GeTeO4 in Cmmm was studied in SevenNet-l3i5 (machine-learned potential), where its ΔHf equals -1.13 eV/atom.
Within PBE+D3(BJ), beta-In2Se3 in R-3m is found to have a V/N of 24.8 Å³/atom. Measurements on it find a volume of 27.85 Å³/atom (diffraction).
Ba3PbHf2O9 in P4/mmm was studied in PBE+rVV10L, where its V/N equals 15.2 Å³/atom.
Y2Sc2InN5 in R3m, no. 160 was studied in DFT (LDA), where its theoretical minimum vertical band gap equals 1.113 eV.
Within PET-OMat-S (machine-learned potential), Cu2PbGeSe4 in I-4, no. 82 is found to have a V/N of 26.0 Å³/atom.
Within DFT-PBE, AuAl in Pnma, no. 62 is found to have a density of states within about 0.2 eV of the Fermi energy of 0.235 states/eV per atom.
ZrTi3NbN5 in I4mm, no. 107 (-1.2% biaxial strain in the (001) plane) was studied in rev-vdW-DF2, where its theoretical band-gap energy equals 0.00 eV.
Within MACE-MPA-0 (machine-learned potential), ordered Zr0.25Ti0.75Se2 in P-4m2, no. 115 (+2% biaxial strain in the (100) plane, other dimensions held) is found to have an energy relative to the unstrained structure of 3.829 meV atom⁻¹ and a mean in-plane stress σ∥ (positive = tensile) of 1.184 GPa.
ScCu2GaO4 in P-3m1 was studied in GW (G₀W₀@PBE), where its theoretical band-gap energy equals 2.41 eV.
Within DFT-PBE, ZnIn2SiO6 in R-3, no. 148 (remark: doubtful) is found to have a hole effective mass (harmonic mean over directions) of 1.424 m_0.
Within HSE06@PBE, PbSi2N4 in Cc, no. 9 is found to have a theoretical minimum vertical band gap of 2.165 eV.
TaNbP2 in P-6m2 was studied in DFT-PBE (remark: without LO-TO splitting), where its highest Γ-point phonon frequency equals 394 cm-1.
Within PET-OMAD-S (machine-learned potential), a sheet of ZrSnSe3Te (+3% biaxial strain in its plane) is found to have an energy relative to the unstrained structure of 14.68 meV atom⁻¹ and an avg. in-plane σ2D (tension > 0) of 1.708 N/m.
ordered Hf0.5Zr0.5MnSi in P-62m, no. 189 was studied in SevenNet-l3i5 (machine-learned potential), where its bulk modulus K equals 124 GPa.
Within DFT-PBE, calcite-type InBO3 in R-3c, no. 167 is found to have a theoretical minimum vertical band gap of 3.023 eV.
Within DFT (LDA), gamma-MoNi3 is found to have a density of states within about 0.2 eV of the Fermi energy of 0.781 states/eV per atom.